At the vdW-DF-C09 level, NaGaTe2 (P-4m2, #115) (-0.5% biaxial strain in the (001) plane) shows a volume of 33.9 Å³ per atom.
According to vdW-DF3-opt2, Ag2CuPS4 (Ama2) has a computed band gap of 0.98 eV.
At the DFT-r2SCAN level, Fe3Al2Si4 (Cmcm, #63) shows a near-Fermi-level density of states (DOS, window half-width ≈ 0.4 eV) of 0.263 states/eV per atom.
At the DFT-r2SCAN level, WTa2Al8 (C2/m, #12) (-1% uniaxial strain along [001]) shows a volume of 15.4 Å³ per atom.
According to DFT-r2SCAN, CrCo2B4 (Immm) has a Θ_D (elastic) of 902.1 K.
At the DFT-PBEsol level, Ca2ScBiO6 (Fm-3m) shows a harmonic mean of the directional hole effective masses of 1.151 m_e.
According to PET-OMat-S (machine-learned potential), La4PdPt3Si4 (C2, #5) (+2% biaxial strain in the (001) plane) has a strain-induced change in total energy of 6.804 meV/atom and a mean in-plane stress (negative in compression) of 2.339 GPa.
According to optB88-vdW, tetragonal Heusler MnRh2Sb has a computed band gap of 0.00 eV.
At the PET-MAD-S 1.6 (machine-learned potential) level, Mg4Pd3Au (R-3m) shows a ΔE_f of -0.70 eV per atom.
At the DFT-HSE06 level, ScInGaAlO6 (R3) (remark: doubtful: the cell isn't fully relaxed) shows a ΔE_f of -2.54 eV per atom.
According to MACE-MPA-0 (machine-learned potential), Ba2DyBiO6 (Fm-3m, #225) (at 4 GPa) has a volume of 16.0 Å³ per atom. Measurements on Ba2DyBiO6 (Fm-3m) at ambient pressure find a volume of 15.81 Å³/atom (diffraction).
At the DFT-r2SCAN level, Mg2AgO6Cl (R3, #146) shows a computed band gap of 0.00 eV.
According to PET-OMat-S (machine-learned potential), Fe5Zn (P4/mmm, #123) has a lowest zone-center optical phonon frequency (negative if imaginary) of 122.3 cm^-1.
According to DFT (LDA), Ti2W2Cu3 (P3m1, #156) (remark: doubtful: it includes the strain energy of another functional's geometry) has a ΔE_f of 0.05 eV per atom.
At the DFT-HSE06 level, Pb5ZnS2Te4 (Cm, #8) shows a computed band gap of 1.34 eV.
According to r²SCAN+D3(BJ), Ta2SnS6 (P1, #1) (Cm order) (remark: doubtful) has a computed band gap of 0.00 eV.